DFT results

crystal & symmetry & system & method & remark & result & measured \\
\hline
Rb2SbCl6 & I41/amd, tetragonal & - & HSEsol & - & formation energy from the elements -1.45 eV/atom & - \\
argentic oxide & Pm-3n, cubic & - & PBE & - & V/N 13.5 Å³/atom & AgO (C2/c): volume 13.31 Å³/atom (diffraction) \\
CrWF6 & Fm-3m, cubic & - & r2SCAN & - & total magnetic moment per atom 0.00 Bohr magnetons per atom & - \\
CuAuI4 & C2/c & - & PBE & - & total magnetic moment per atom 0.00 Bohr magnetons per atom & - \\
Sc2RuGe2 & C2/m, monoclinic & - & r2SCAN & - & shear modulus μ 61 GPa; modulus of elasticity in tension 156 GPa & - \\
Y4Ag4O9 & Cm & - & r2SCAN & - & formation energy from the elements -2.30 eV/atom & - \\
NaLuCdF6 & P3, trigonal & - & PBE0 & - & computed electronic band gap 8.06 eV & - \\
Fe2V4O13 & P-1 & - & PBEsol & - & ρ 2.44 g/cm3 & Fe2V4O13 (phase not stated): density 3.12 g/cm³ (crystalline phase) \\
GeS2 & P42/nmc & start: r²SCAN & GW (G₀W₀@r2SCAN) & - & computed electronic band gap 2.74 eV & GeS2 (amorphous): optical gap 3.07 eV (298 K, Tauc gap) \\
YFeCoGe2 & I-4m2, tetragonal & double counting: fixed, kelvin: 600 & PBEsol+DMFT at 600 K with a fixed double counting & - & DMFT magnetic-ion character of the band-edge states (lesser of the two edge values, 0 if there is no gap or a broad band defines it) 0.0 % & - \\
Mn3Fe2O4F4 & R3m, rhombohedral & - & r2SCAN+U & - & largest atomic magnetic moment 4.17 Bohr magnetons; magnetization 1.06 T; energetic preference for ferromagnetism over the lowest-lying alternative ordering -159 meV per magnetic atom & - \\
V4FeGe3 & P-31m, trigonal & - & PBEsol & - & V/N 13.2 Å³/atom & - \\
Si2IBr4 & P-1, triclinic & - & r2SCAN+D3 & - & V/N 35.6 Å³/atom & - \\
Mn2VBr6 & Pnnm, orthorhombic & - & a study of an altermagnet's splitting in HSE06 (with r2SCAN+U+rVV10's k-mesh correction) & from a coarse k-mesh & HSE06 mean altermagnetic band splitting 0.011 eV & - \\
MnNbF6 & Fm-3m, cubic & - & r2SCAN+U+rVV10 & - & largest atomic magnetic moment 4.23 Bohr magnetons; magnetization 0.00 T; energetic preference for ferromagnetism over the lowest-lying alternative ordering -11 meV per magnetic atom & - \\
LaCrC2 & Amm2, orthorhombic & - & r2SCAN & - & formation energy from the elements -0.17 eV/atom & - \\
stannous selenide & Cmcm, orthorhombic & - & PBE & - & V/N 27.8 Å³/atom & SnSe (Fm-3m): volume 27.27 Å³/atom (diffraction) \\
Mg2Ir5B2As & P4/mbm, tetragonal & - & r2SCAN & - & ρ 14.05 g/cm3; cohesive energy (E_coh) 5.89 eV/atom; electronic DOS g(E_F) 0.27 per eV per atom & - \\
Pd2CoGa & I4/mmm, tetragonal & double counting: fixed, kelvin: 600 & PBEsol+DMFT at 600 K with a fixed double counting, paramagnetic & - & paramagnetic DMFT band gap 0.0 eV; largest dynamically screened local magnetic moment along a single axis in the paramagnetic phase (DMFT) 1.8 Bohr magnetons; maximum instantaneous local moment along a single axis (DMFT) 1.95 Bohr magnetons & - \\
CoMn2O6 & P42/mnm & - & r2SCAN & - & largest atomic magnetic moment 2.33 Bohr magnetons; magnetization 0.00 T; energetic preference for ferromagnetism over the lowest-lying alternative ordering -28 meV per magnetic atom & - \\
CoWI5 & C2/m & - & r2SCAN+U+rVV10 & - & ρ 5.49 g/cm3; decomposition energy (negative if stable) 40 meV/atom & - \\
Tl2CdF4 & P-3m1 & - & r2SCAN+rVV10 & - & V/N 18.4 Å³/atom & - \\
Ni2Ga2Sn & P-3m1, trigonal & - & PBE & - & computed electronic band gap 0.00 eV & - \\
VW2Be3 & P63/mmc, hexagonal & - & r2SCAN & - & largest atomic magnetic moment 0.85 Bohr magnetons; magnetization 0.18 T; spin polarization ratio at the Fermi energy (absolute value) 7 %; energetic preference for ferromagnetism over the lowest-lying alternative ordering 17 meV per magnetic atom & - \\